{"compound": "cristobalite-like GeSe2", "space_group": "I-42d", "method": "r2SCAN+rVV10", "crystallographic density D_x [g/cm3]": 4.73, "E_hull (compound itself excluded from the hull) [meV atom⁻¹]": -34, "E_coh per atom [eV per atom]": 3.46, "measured": "GeSe2 (layered, α-GeS2 type, P21/c): density 4.39 g/cm³; GeSe2 (phase not stated): cohesive energy 3.14 eV per atom (heats of formation)"}
{"compound": "orthorhombic RhVO4", "space_group": "Cmmm", "method": "GGA-PBE", "atomic volume [A^3/atom]": 10.3}
{"compound": "monoclinic Cs4EuSi2Te6", "space_group": "C2", "method": "GGA-PBE", "crystallographic density D_x [g/cm3]": 4.37, "E_hull (compound itself excluded from the hull) [meV atom⁻¹]": 23, "E_coh per atom [eV per atom]": 3.06}
{"compound": "Ba2LuNbO6", "space_group": "Fm-3m", "method": "HSE", "theoretical smallest direct band-gap energy E_g,dir [eV]": 4.59, "crystallographic density D_x [g/cm3]": 7.22, "E_hull (compound itself excluded from the hull) [meV atom⁻¹]": -73}
{"compound": "monoclinic Ac2MnPtO6", "space_group": "P21/c", "method": "r2SCAN+U", "net magnetic moment μ [μB/atom]": 0.00}
{"compound": "orthorhombic CuBF4", "space_group": "Cmcm", "method": "r²SCAN", "crystallographic density D_x [g/cm3]": 3.49, "E_hull (compound itself excluded from the hull) [meV atom⁻¹]": 74, "E_coh per atom [eV per atom]": 4.67}
{"compound": "triclinic Ti2Ge3O10", "space_group": "P1", "method": "r²SCAN", "atomic volume [A^3/atom]": 9.8}
{"compound": "cubic KAu3S2", "space_group": "P213", "method": "HSEsol", "theoretical band gap [eV]": 3.60}
{"compound": "PbSn(BO3)2", "space_group": "R-3", "method": "r²SCAN", "formation enthalpy [eV per atom]": -2.15}
{"compound": "tetragonal RbLiMgI4", "space_group": "I-4", "method": "r²SCAN", "formation enthalpy [eV per atom]": -1.41}
{"compound": "monoclinic Cs3Co2Fe2O8", "space_group": "P2", "method": "r2SCAN+U", "crystallographic density D_x [g/cm3]": 4.35, "E_hull (compound itself excluded from the hull) [meV atom⁻¹]": 49}
{"compound": "trigonal CsAu3S2", "space_group": "P-3m1", "method": "HSEsol", "atomic volume [A^3/atom]": 29.5, "measured": "volume 28.11 Å³/atom (diffraction)"}
{"compound": "orthorhombic ZnBeGe2N4", "space_group": "Amm2", "method": "r2SCANh", "theoretical band gap [eV]": 3.01}
{"compound": "triclinic Mg2Hf5O12", "space_group": "P1", "method": "r²SCAN", "formation enthalpy [eV per atom]": -3.59}
{"compound": "orthorhombic Au4In3Sn", "space_group": "Pmm2", "method": "r²SCAN", "atomic volume [A^3/atom]": 21.3}
{"compound": "orthorhombic Ba2ThTe4", "space_group": "Cmmm", "method": "r2SCAN+rVV10", "crystallographic density D_x [g/cm3]": 5.18, "E_hull (compound itself excluded from the hull) [meV atom⁻¹]": 70, "E_coh per atom [eV per atom]": 4.75}
{"compound": "Sr2CoZr2O7", "space_group": "Cmcm", "method": "the learned potential PET-OMATPES, at its own relaxed structure and not DFT's", "V_0 (MLIP-relaxed structure) [A^3/atom]": 15.15, "MLFF-predicted E_form after MLFF relaxation [eV per atom]": -3.080, "formation energy with respect to competing phases, with relaxations and energies from the same ML interatomic potential [meV atom⁻¹]": 107}
{"compound": "orthorhombic CsZr2Se6", "space_group": "Immm", "method": "GGA-PBEsol", "formation enthalpy [eV per atom]": -1.23}
{"compound": "orthorhombic Na3PSe2S2", "space_group": "P21212", "system": "gap: G0W0, wavelength: 365, thickness: 500", "method": "G0W0 from r2SCAN", "theoretical target G0W0 bandgap for the scissors-shifted spectrum [eV]": 3.58}
{"compound": "monoclinic Na3BaBiO5", "space_group": "C2/m", "method": "r2SCAN+rVV10", "net magnetic moment μ [μB/atom]": 0.00}
{"compound": "trigonal Eu2O2S", "space_group": "P-3m1", "method": "r2SCAN+rVV10", "net magnetic moment μ [μB/atom]": 2.40}
{"compound": "hexagonal CsNiI3", "space_group": "P63/mmc", "method": "r2SCAN+rVV10", "atomic volume [A^3/atom]": 36.6, "measured": "volume 36.41 Å³/atom (100 K, diffraction)"}
{"compound": "B1 LiCl", "method": "GGA-PBE", "bulk modulus [GPa]": 32, "measured": "bulk modulus 29.9 GPa (ultrasonic)"}
{"compound": "Li5SiN3", "space_group": "C2", "method": "GGA-PBE", "theoretical smallest direct band-gap energy E_g,dir [eV]": 3.06}